DFT results

## Rb₂O₃(ClO₄) (Amm2, #38)
hybrid DFT (HSE06) results
volume per atom: 18.8 Å^3/atom

## LiAuCl₂ (I222, #23)
hybrid DFT (HSE06) results
volume per atom: 25.5 Å^3/atom

## CoCr₅S₈ (P2/m, #10)
DFT (r2SCAN) results
volume per atom: 16.3 Å^3/atom

## Mn2IrBe3 (P63/mmc)
DFT (r2SCAN) results
volume per atom: 11.2 Å^3/atom

## copper(I) phosphate (Cu₃PO₄) (R3c, #161)
DFT (r2SCAN) results
volume per atom: 11.4 Å^3/atom

## LiNiFeCl₆ (Pnn2, #34)
r2SCAN+U results
volume per atom: 20.0 Å^3/atom

## arsenic trioxide (As₂O₃) (Pna2₁, #33)
r2SCAN+D4 results
volume per atom: 16.5 Å^3/atom
expt.: As2O3 (P21/c): volume = 16.56 Å³/atom (diffraction)

## SrV₂(P₂O₇)₂ (P-1, #2)
r2SCAN+U results
volume per atom: 12.3 Å^3/atom

## tetragonal YOCl (P4/nmm)
rev-vdW-DF2 results
volume per atom: 16.8 Å^3/atom
expt.: volume = 16.75 Å³/atom (diffraction)

## Ta₅Ge₃C (P6₃/mcm, #193)
DFT (r2SCAN) results
volume per atom: 15.1 Å^3/atom

## Ba₃Tc₃As₂O₁₂ (P31m, #157)
DFT (r2SCAN) results
volume per atom: 14.4 Å^3/atom

## Ti₂Nb₃Pt₃B (P6₃/mcm, #193)
DFT (r2SCAN) results
volume per atom: 15.4 Å^3/atom

## BaSbS (P4/nmm, #129)
DFT (r2SCAN) results
volume per atom: 33.2 Å^3/atom

## Li₂MgSnS₄ (I-4, #82)
DFT (r2SCAN) results
volume per atom: 22.3 Å^3/atom

## RuSiS (Pmn2₁, #31)
DFT (r2SCAN) results
volume per atom: 15.2 Å^3/atom

## Ba₂V₅O₉ (P4/mmm, #123), nonmagnetic calculation
DFT-PBE results
volume per atom: 11.5 Å^3/atom

## Na₂(OH)I (P-1, #2)
DFT-PBE results
volume per atom: 26.9 Å^3/atom

## WOCl3 (P42/mnm), no spin
r2SCAN+rVV10 results
volume per atom: 21.6 Å^3/atom

## Rb4SnO4 (P-421c)
DFT-PBE results
volume per atom: 23.8 Å^3/atom
expt.: Rb4SnO4 (P-1): volume = 22.45 Å³/atom (293 K, diffraction)

## Y2TcS4 (Cmc21)
r2SCAN+rVV10 results
volume per atom: 19.8 Å^3/atom

## Ba₂RhTaSe₆ (P-3m1, #164)
DFT (r2SCAN) results
volume per atom: 26.4 Å^3/atom

## Cs₃N₂Br₉ (Imm2, #44)
DFT (r2SCAN) results
volume per atom: 37.8 Å^3/atom

## silica (SiO₂) (Pmc2₁, #26)
DFT (r2SCAN) results
volume per atom: 16.7 Å^3/atom
expt.: SiO2 (P3221): volume = 12.58 Å³/atom (298 K, diffraction)

## LiAu₂As (C2, #5)
DFT-PBE results
volume per atom: 20.1 Å^3/atom

## Y₃AsTe₂Cl₂ (Immm, #71)
r2SCAN+rVV10 results
volume per atom: 30.6 Å^3/atom

## Cs₃GaF₆ (C2/m, #12)
r2SCAN+rVV10 results
volume per atom: 20.2 Å^3/atom
expt.: Cs3GaF6 (Fm-3m): volume = 21.08 Å³/atom (diffraction)

## K2NiF4-type Rb2ZnF4 (I4/mmm)
DFT (r2SCAN) results
volume per atom: 16.7 Å^3/atom

## TaV₃O₆ (R3, #146)
r2SCAN+U results
volume per atom: 10.8 Å^3/atom

## SrMnSbAs (Imm2, #44)
r2SCAN+rVV10 results
volume per atom: 25.3 Å^3/atom

## KCrWF₇ (Cm, #8)
r2SCAN+U results
volume per atom: 13.8 Å^3/atom

## NiMnS₂ (R-3m, #166)
hybrid DFT (HSE06) results
volume per atom: 16.0 Å^3/atom

## KCoF4 (Cmcm)
r2SCAN+U results
volume per atom: 16.8 Å^3/atom